Q: What does LDA give for BN in No. 187 (+4.5% (0001) biaxial strain, out-of-plane dimension fixed)?
A: The calculated band gap is 3.89 eV.
Experimentally, unstrained BN (P-6m2) has an optical gap of 6.04 eV (deep-UV cryogenic micro-photoluminescence of the exciton).

Q: What does HSE06@PBE give for Sr2PbZrO6 in No. 225?
A: The calculated band gap is 4.44 eV.

Task: estimate the PBE result for InBiGe2P4 in No. 82 (constrained to the NaBiGe2P4 lattice).
Answer: calculated band gap 0.00 eV

Q: What does r2SCAN give for Mn2OSe in No. 166 (at 15 GPa)?
A: The calculated band gap is 0.00 eV.

Task: estimate the r²SCAN+rVV10 result for Cu2NiSn in Fm-3m.
Answer: calculated band gap 0.00 eV

Task: estimate the HSE06 result for Li2PbMgAsPO8 in No. 143.
Answer: calculated band gap 5.98 eV

Task: estimate the HSE06@PBE result for Zn2InAl3O8 in No. 8.
Answer: calculated band gap 3.32 eV

Q: What does HSE06@PBE give for W2MoO9 in No. 65 ((100) biaxial strain, ε = +1.5%)?
A: The calculated band gap is 1.80 eV.

Q: What does PBE give for PbSnSTe in No. 160 ((0001) biaxial strain, ε = -1.2%) (remark: doubtful: the gap is so narrow that the bands may be crossed or inverted)?
A: The calculated band gap is 0.13 eV.

Q: What does PBEsol+D3 give for a sheet of Al4TeSe2S (+4% uniaxial strain in its plane, at right angles to a shortest lattice vector)?
A: The calculated band gap is 1.27 eV.

Q: What does GW (G₀W₀@PBEsol) give for ordered Sc0.5Al0.5N in No. 123 ((100) biaxial strain, ε = +1.6%)?
A: The calculated band gap is 1.71 eV.

Task: estimate the RPBE result for MnSe in No. 194 ((11-20) biaxial strain, ε = +3.6%) (remark: not the ground state).
Answer: calculated band gap 0.00 eV
When unstrained MnSe (NaCl type, Fm-3m) is measured, the band gap is 2.5 eV.

Task: estimate the LDA result for SrPbSn2Se6 in P4/mmm.
Answer: calculated band gap 0.00 eV

Q: What does PW91 give for pyrite-type PtSb2 in Pa-3?
A: The calculated band gap is 0.00 eV.
Measurements on it find a band gap of 0.1 eV (indirect, approximate, optical absorption).

Task: estimate the LDA result for SiO2 in No. 180.
Answer: calculated band gap 5.32 eV
Experimentally, SiO2 (amorphous, fused silica) has a band gap of 8.9 eV.

Task: estimate the PBEsol result for PtHgIn in No. 156 ((0001) biaxial strain, ε = -1.2%).
Answer: calculated band gap 0.00 eV

Task: estimate the HSE03 result for a two-dimensional crystal of SnGePCl (biaxial strain ε_∥ = +0.75%).
Answer: calculated band gap 1.49 eV

Q: What does rSCAN give for huntite-type LaFe3B4O12 (remark: not the ground state)?
A: The calculated band gap is 1.47 eV.

Task: estimate the rSCAN result for VO2 in P42nm (remark: not the ground state).
Answer: calculated band gap 0.00 eV
In experiments on VO2 (monoclinic M1, P21/c), the band gap is 0.7 eV (approximate, insulating phase below 68 C).

Task: estimate the vdW-DF-C09 result for HfZr2VS8 in No. 156.
Answer: calculated band gap 0.00 eV

Q: What does PBE0@PBE give for PbAgOF in No. 129?
A: The calculated band gap is 2.80 eV.

Task: estimate the PBE result for AgLaNb2O7 in No. 119.
Answer: calculated band gap 0.88 eV

Q: What does optB88-vdW give for NaLiAl2O4 in C2221?
A: The calculated band gap is 4.10 eV.

Task: estimate the HSEsol result for ordered MnS0.5Se0.5 in No. 166 (spin-paired calculation).
Answer: calculated band gap 0.00 eV